BEEF-vdW gives Ir_Pd in Zr2Pd2InSb (I-42d) (substitution level 1/8) a calculated widest band gap in the vicinity of the Fermi level of 0.500 eV and a calculated HOMO-LUMO energy gap ΔEHL of 0.000 eV. HSE gives Pb substituting for Mn in Ac2MnNiO6 (C2/m) (1 in 4) a calculated widest band gap in the vicinity of the Fermi level of 2.258 eV, a calculated HOMO-LUMO energy gap ΔEHL of 2.258 eV, a total magnetic moment per cell of 17 μB and a largest single-site spin moment (m_max) of 2.869 μB. HSE predicts that a neutral F interstitial in Ga5AlN6 (C222) (24-atom cell) has a calculated widest band gap in the vicinity of the Fermi level of 3.273 eV and a calculated HOMO-LUMO energy gap ΔEHL of 0.000 eV. HSE gives Y_La in LaGe2NbO8 (I-4) (substitution level 1/4) a calculated widest band gap in the vicinity of the Fermi level of 4.212 eV and a calculated HOMO-LUMO energy gap ΔEHL of 4.212 eV. GGA-PBEsol gives Ca_Ba (10-fold site) in barium trisulfide (BaS3) (P2_12_12) (substitution level 1/8) a calculated widest band gap in the vicinity of the Fermi level of 0.905 eV and a calculated HOMO-LUMO energy gap ΔEHL of 0.905 eV. When BaS3 (P-421m) is measured, the band gap is 2.51 eV (nanostructure, diffuse reflectance). HSE gives Sr3CaSn4O12 (Pm) a calculated widest band gap in the vicinity of the Fermi level of 3.741 eV and a calculated HOMO-LUMO energy gap ΔEHL of 3.741 eV. HSE gives W_Sr in rock salt strontium monoxide (substitution level 1/16) (remark: doubtful: the moment doesn't fit the electron count, so bands are partly filled on this k-mesh) a calculated widest band gap in the vicinity of the Fermi level of 2.361 eV, a calculated HOMO-LUMO energy gap ΔEHL of 0.000 eV, a total magnetic moment per cell of 3 μB and a largest single-site spin moment (m_max) of 2.232 μB. In experiments on undoped SrO (Fm-3m), the band gap is 5.8 eV. TPSSh gives Pb_Bi in MnBiSe2I (C2/m) (substitution level 1/6) (remark: not the ground state) a calculated widest band gap in the vicinity of the Fermi level of 1.368 eV, a total magnetic moment per cell of 29 μB and a largest single-site spin moment (m_max) of 4.506 μB. HSE gives Mo_Ta in ditantalum pentoxide (Ta2O5) (Cmmm) (Mo doping level: 12.5%) (remark: doubtful: the cells may differ in a second way, such as a distortion that only some of them made, so their differences needn't come from the stated change) a calculated widest band gap in the vicinity of the Fermi level of 2.180 eV and a calculated HOMO-LUMO energy gap ΔEHL of 2.180 eV. Measurements on undoped Ta2O5 (phase not stated) find a band gap of 4.2 eV (300 K). HSE predicts that MgZnSn2As4 (I-4) has a calculated widest band gap in the vicinity of the Fermi level of 1.056 eV and a calculated HOMO-LUMO energy gap ΔEHL of 1.056 eV. DD-RSH-CAM predicts that Sn_Mg in wolframite-type magnesium molybdate (substitution level 1/4) has a calculated widest band gap in the vicinity of the Fermi level of 3.677 eV. When MgMoO4 (C2/m) is measured, the optical gap is 4.97 eV (the energy at which the edge's Urbach tails converge, from 100 to 500 K, by optical absorption, on a single crystal). DD-r²SCANH predicts that ZnSnO3 (R32) has a calculated widest band gap in the vicinity of the Fermi level of 4.024 eV and a calculated HOMO-LUMO energy gap ΔEHL of 4.024 eV. Measurements on ZnSnO3 (R-3) find a band gap of 3.7 eV (powder, optical absorption). HSE predicts that a neutral Al-on-Y antisite in YAlN2 (P-4m2) (32-atom cell) has a calculated widest band gap in the vicinity of the Fermi level of 2.413 eV and a calculated HOMO-LUMO energy gap ΔEHL of 2.413 eV. DFT-LDA gives Sr4BiTe2Br (I4/mmm) a calculated widest band gap in the vicinity of the Fermi level of 0.987 eV and a calculated HOMO-LUMO energy gap ΔEHL of 0.987 eV. GAM predicts that Lu_Sr (site 2 of 2) in pseudowollastonite-type strontium metasilicate (substitution level 1/6) has a calculated widest band gap in the vicinity of the Fermi level of 4.598 eV and a calculated HOMO-LUMO energy gap ΔEHL of 0.000 eV. HSE predicts that S_As (site 1 of 3) in SrPt4As6 (C2/c) (substitution level 1/24) has a calculated widest band gap in the vicinity of the Fermi level of 0.369 eV and a calculated HOMO-LUMO energy gap ΔEHL of 0.000 eV. DD-r²SCANH predicts that Li2CaHfF8 (I-4) has a calculated widest band gap in the vicinity of the Fermi level of 13.04 eV and a calculated HOMO-LUMO energy gap ΔEHL of 13.04 eV. GGA-PBEsol predicts that CaCu2S2 (P-3m1) has a calculated widest band gap in the vicinity of the Fermi level of 1.176 eV and a calculated HOMO-LUMO energy gap ΔEHL of 1.176 eV. r²SCAN gives Sn_Sb (site 2 of 4) in In2Al3PSb4 (Imm2) (substitution level 1/20) a calculated widest band gap in the vicinity of the Fermi level of 0.494 eV and a calculated HOMO-LUMO energy gap ΔEHL of 0.000 eV. DFT-LDA predicts that S_N (site 5 of 6) in Sc2GaAl3N6 (P3m1) (substitution level 1/24) has a calculated widest band gap in the vicinity of the Fermi level of 1.010 eV and a calculated HOMO-LUMO energy gap ΔEHL of 0.000 eV. HSE gives B20 ruthenium monosilicide a calculated widest band gap in the vicinity of the Fermi level of 0.781 eV and a calculated HOMO-LUMO energy gap ΔEHL of 0.781 eV. Experiment gives RuSi (P213) a band gap of 0.31 eV (activated resistivity). rSCAN predicts that pyrite-type MgSe2 has a calculated widest band gap in the vicinity of the Fermi level of 2.048 eV and a calculated HOMO-LUMO energy gap ΔEHL of 2.048 eV. HSE gives a neutral Li interstitial in In3Ga5P8 (Amm2) (32-atom cell) a calculated widest band gap in the vicinity of the Fermi level of 1.906 eV and a calculated HOMO-LUMO energy gap ΔEHL of 0.000 eV. DFT-LDA predicts that Co substituting for Ga in zinc-blende GaP (F-43m) (1 in 27) (remark: doubtful) has a calculated widest band gap in the vicinity of the Fermi level of 0.776 eV. In the lab, GaP (F-43m) shows a band gap of 2.24 eV (p-type).